Simulation summary

Ga5AlP6 [P3m1], on the lattice of Ga5AlAs6 by HSE06@PBE => calculated band gap Eg 1.41 eV
ditantalum pentoxide (Ta2O5) [Pmmn] by PBE0@PBE => calculated band gap Eg 4.75 eV [observed: Ta2O5 (phase not stated): band gap 3.9 eV]
zinc-blende indium monoantimonide, -0.5% uniaxial strain along [111] by DFT-PBE => calculated band gap Eg 0.00 eV [observed: unstrained InSb (zinc blende, F-43m): band gap 0.24 eV]
W2Se3Te [P3m1] by PBE0@PBE => calculated band gap Eg 1.79 eV